First-principles data

When trigonal Cd₅HgTe₆ (P3m1, No. 156) is calculated with Stillinger-Weber (force field), the G_VRH is 18.94 GPa, the VRH Young's modulus is 49.49 GPa, the elastic stiffness coefficient c11 is 69.27 GPa, the elastic stiffness coefficient c12 is 30.89 GPa, the elastic stiffness coefficient c13 is 27.61 GPa and the elastic stiffness coefficient c33 is 72.45 GPa. When orthorhombic MnCoP (Pnma, No. 62) (-1.5% (001) biaxial strain) is calculated with PBE, the V/N is 11 Å^3/atom. In the lab, unstrained MnCoP (Pnma) shows a volume of 11.64 Å³/atom (diffraction). When monoclinic In₂Ga₂NAs₃ (Pm, No. 6) is calculated with LDA, the V/N is 21 Å^3/atom. We ran BLYP on tetragonal KLiH₂S₂ (P4̄m2, No. 115) (pressurized to 8 GPa) and found that its average electron effective mass is 0.36 m_e.